DFT results

Within r2SCAN0, Zn₃P₂S₈ [P4̄n2] (structure relaxed at the r²SCAN level) is found to have a calculated least direct gap of 4.38 eV. In the lab, it shows a band gap of 3.12 eV (optical).
Ba₄Ga₄SnSe₁₂ [P4̄2₁c] was studied in AM05, where its calculated least direct gap equals 1.41 eV. In the lab, Ba4Ga4SnSe12 (P-421c) shows a band gap of 2.16 eV (tetragonal).
Within r2SCAN0, antifluorite Be₂C is found to have a calculated least direct gap of 6.16 eV.
Er₃Al₅O₁₂ [Ia3̄d] was studied in r2SCAN+rVV10 (remark: 4f levels left out), where its calculated least direct gap equals 5.29 eV.